First-principles data

[HSE] ordered SnSe₁.₇₅S₀.₂₅ (space group R3m) (remark: doubtful: it includes the strain energy of another functional's geometry): excess enthalpy over a mechanical mixture of R3̄m SnSe₂ and R3̄m SnS₂ = 3.114 meV atom⁻¹
[MN15] h-BN, +2.4% (0001) biaxial strain, out-of-plane dimension fixed: calculated minimum direct band gap = 7.368 eV [experiment: BN (hexagonal (h-BN), P63/mmc): smallest direct gap = 6.45 eV (film, doped, 300 K, photocurrent excitation spectroscopy)]